Computed values

HSE06 run on cesium cadmium gallium sulfide (Cs3CdGaS4) in P212121 finished: volume = 35.1 Å^3/atom
r2SCAN+rVV10 run on rhombohedral PbZrO3 in R3c finished: volume = 14.3 Å^3/atom [observed: PbZrO3 (Pbam): volume = 14.25 Å³/atom (300 K, diffraction)]
r2SCAN run on vanadium osmium carbide (V2Os7C) in P63/mmc finished: volume = 12.9 Å^3/atom
r2SCAN+rVV10 run on Ba2Pb5Te2 in P4/nmm finished: volume = 36.8 Å^3/atom
r2SCAN run on AlBS3 in P63 finished: volume = 24.8 Å^3/atom
r2SCAN run on cesium iron oxide (Cs2FeO4) in Pnma finished: volume = 21.0 Å^3/atom
r2SCAN run on titanium tungsten carbide (TiWC2) in R-3m finished: volume = 10.1 Å^3/atom
HSE06+D3 run on BONH2 in P21 finished: volume = 8.3 Å^3/atom
r2SCAN run on yttrium scandium sulfide (Y2ScS3) in P63/mmc finished: volume = 20.1 Å^3/atom
r2SCAN+U run on Ba5AgV3O12 in P63/m finished: volume = 18.3 Å^3/atom
r2SCAN run on Mn2Ni8Ga3Al2Si in P4mm finished: volume = 11.7 Å^3/atom
r2SCAN+U run on barium nickel oxide (Ba12Ni11O33) in R32 finished: volume = 13.7 Å^3/atom
r2SCAN run on Al2TeS4 in I4/m finished: volume = 23.9 Å^3/atom
HSE06 run on ordered Sr2AlTa0.375Nb0.625O6 in R-3m finished: volume = 11.7 Å^3/atom
r2SCAN run on sodium scandium titanium oxide (NaScTi2O6) in R3 finished: volume = 11.1 Å^3/atom
r2SCAN+U run on Cr4Ti5GeO18 in P-1 finished: volume = 10.2 Å^3/atom
r2SCAN+rVV10 run on BPH2 in P3m1 finished: volume = 10.8 Å^3/atom
HSE06 run on CdZnGe2As4 in I-4 finished: volume = 24.0 Å^3/atom
r2SCAN run on B2O3 in Ia-3 finished: volume = 17.7 Å^3/atom [observed: B2O3 (P3121): volume = 9.05 Å³/atom (diffraction)]
PBEsol run on Sc2TiB4N in R-3m finished: volume = 9.6 Å^3/atom
r2SCAN run on lanthanum yttrium technetium oxide (LaYTc2O10) in P-4m2 finished: volume = 17.0 Å^3/atom
r2SCAN run on aluminum tungsten oxide (Al6WO12) in R-3 finished: volume = 8.9 Å^3/atom
r2SCAN run on platinum hafnium oxide (Pt2HfO6) in Pmn21 finished: volume = 11.3 Å^3/atom
HSE06 run on silver copper oxide (AgCuO3) in Cc finished: volume = 11.4 Å^3/atom
r2SCAN run on calcium carbide (CaC7) in Cmmm finished: volume = 10.5 Å^3/atom
r2SCANh run on silver mercury bromide (AgHg4Br5) in Imm2 finished: volume = 30.1 Å^3/atom
PBEsol run on Pt9AuAs2Se6 in P1 finished: volume = 18.4 Å^3/atom
rev-vdW-DF2 run on IrC3O3Cl in Pma2 finished: volume = 17.4 Å^3/atom
r2SCAN+U run on monoclinic LaVO4 finished: volume = 13.9 Å^3/atom [observed: volume = 13.91 Å³/atom (diffraction)]
r2SCAN+D4 run on Nb2S3I4 in C2 finished: volume = 37.3 Å^3/atom
r2SCAN run on AuSiP in R3m finished: volume = 20.3 Å^3/atom
r2SCAN run on NaSrMgGaSe4 in I-4 finished: volume = 26.2 Å^3/atom